[PBEsol+U] CuNiO2 in C2/m: magnetic moment per atom = 0.25 μB/atom
[SevenNet-l3i5 (machine-learned potential)] ordered Al₀.₅In₀.₂₅Ga₀.₂₅ in P4/mmm, no. 123: ΔHf = 0.10 eV per atom
[PET-OMat-S+D3(BJ) (machine-learned potential)] hexagonal BaBr₂, -3% [11̄00] uniaxial strain: strain energy = 2.974 meV atom⁻¹, stress along the uniaxial loading direction (positive for tension) = -0.933 GPa
[r2SCAN] MgSi₅ in P6̄m2, no. 187: ΔHf = 0.60 eV per atom
[r2SCAN] Ti₄Ru₃Al in P4/mmm, no. 123: ΔHf = -0.71 eV per atom
[PET-OMAD-S (machine-learned potential)] wurtzite AlSb: mean atomic volume = 29.1 Å³/atom; vs observed: AlSb (F-43m): volume 28.86 Å³/atom (diffraction)
[WC] Cs₂PdTe₂ in Immm, no. 71: ΔHf = -0.83 eV per atom
[r2SCAN] ZrB in Cmcm, no. 63: mean atomic volume = 13.6 Å³/atom